DFT results

formula  space group  system  lab value  functional  result
ordered Sn0.5Ge0.5Se0.25Te0.75  Cm  uniaxial [001] strain of -3%  -  revPBE  volume 30.8 Å³ per atom
cubic perovskite PbSnO3  Pm-3m  -  PbSnO3 (Fd-3m): band gap = 2.8 eV (powder, UV-vis diffuse reflectance)  r2SCAN meta-GGA  theoretical lowest direct bandgap 3.330 eV